AuCsBr2Cl (I4/mmm, no. 139) was studied in HSE06, where its theoretical smallest direct band-gap energy E_g,dir equals 0.80 eV.
Within anisotropic Eliashberg theory in PBEsol, LaIr2Ge2 (I4/mmm) is found to have a T_c obtained by solving the anisotropic Eliashberg equations of 0.0 K. Measurements on LaIr2Ge2 (P4/nmm) find a superconducting temperature of 1.5 K.
Within r2SCAN, BeLiN (P21/c, no. 14) is found to have a total magnetic moment per atom of 0.0 μ_B/atom.
Within r2SCAN, ReCo2N3 (P4/mmm, no. 123) is found to have a maximum magnetic moment on an individual atom of 1.31 μ_B, a magnetization of 0.72 T, an abs(P(E_F)) of 33 % and an E(lowest non-FM order) − E(FM) of 14.5 meV per magnetic atom.